* tetragonal AlSr3O4F (I4/mcm), site: Sr2: PBEsol ΔSCF, scaled to measurement estimated energy of Ce³⁺'s lowest 4f-5d absorption 3.30 eV
* hexagonal ScRuP (scandium ruthenium phosphide) (P-62m), (20-21) surface plane: r2SCAN surface energy 1.85 J/m2
* trigonal Ni25Si9 (nickel silicide) (P-3), (2-1-11) surface plane, spin polarization neglected: r2SCAN surface energy 2.23 J/m2
* triclinic Ba2SrOsO6 (barium strontium osmium oxide) (P-1): r2SCAN magnetic moment 0.00 μB/atom
* tetragonal ZrGaGe (zirconium gallium germanide) (I41/amd), (112) surface plane: r2SCAN surface energy 1.21 J/m2
* tetragonal LaPdSb2 (lanthanum palladium antimonide) (P4/nmm): r2SCAN density 7.79 g/cm³, energy above competing phases 14 meV/atom, cohesive energy 4.26 eV/atom, states at Fermi level 0.72 per eV per atom
* monoclinic HgAg2GeTe2S2 (C2), native silver interstitial (Ag_i): the study of a defect (r2SCAN+rVV10, against HSE06's band edges) defect's formation energy in mid-gap, under the growth that favours it 0.56 eV, interstitial's formation energy in mid-gap, from its element 0.56 eV
* PbSe2 (I4/mcm): PBEsol formation energy -0.32 eV/atom
* CaZr(BO3)2 (R-3): HSE06 theoretical least direct gap 6.29 eV
* Ca3Ir (Pnma): r2SCAN volume 28.8 Å³/atom
* tetragonal ErFe2Si2 (erbium iron silicide) (I4/mmm): r2SCAN bulk modulus 133 GPa
* Hf3SnC (Cmcm): r2SCAN formation energy -0.72 eV/atom
* tetragonal Mg2SeS (P-4m2): DD-r2SCANH with spin-orbit coupling theoretical band gap 4.77 eV
* rhombohedral BiAsTe3 (R3m): r2SCAN+rVV10 formation energy -0.11 eV/atom
* A15 V3As (Pm-3n): r2SCAN volume 13.0 Å³/atom
* orthorhombic TaFeP (tantalum iron phosphide) (Pnma): r2SCAN+rVV10 magnetic moment 0.00 μB/atom